First-principles data

With PET-OMat-S (machine-learned potential), we obtain for Pt₂Cu₃ (#166) (remark: without LO-TO splitting) a highest optical phonon frequency at Γ of 247 cm⁻¹. With MACE-MPA-0 (machine-learned potential), we obtain for Ru2PtAl3 (Cmmm) (remark: without LO-TO splitting) a highest optical phonon frequency at Γ of 333 cm⁻¹. With r²SCAN, we obtain for Li₂MgCdSb₂ (#115) (remark: without LO-TO splitting) a highest optical phonon frequency at Γ of 327 cm⁻¹. With PBEsol, we obtain for hexagonal La₂O₃ (-2% biaxial strain in the (11-20) plane) (remark: without LO-TO splitting) a highest optical phonon frequency at Γ of 447 cm⁻¹. As measured, unstrained La2O3 (P-3m1) has a highest zone-centre phonon of 408 cm⁻¹ (single crystal, Raman spectroscopy). With AM05, we obtain for AgCu₂Cl₄ (#111) (remark: without LO-TO splitting) a highest optical phonon frequency at Γ of 261 cm⁻¹. With rVV10, we obtain for TaNbTe (#99) (remark: without LO-TO splitting) a highest optical phonon frequency at Γ of 222 cm⁻¹. Calculations on CoNiAl₂ (#225) with GAM (remark: without LO-TO splitting) yield a highest optical phonon frequency at Γ of 349 cm⁻¹. Calculations on MgCdSeTe (#160) with PBEsol (remark: without LO-TO splitting) yield a highest optical phonon frequency at Γ of 246 cm⁻¹.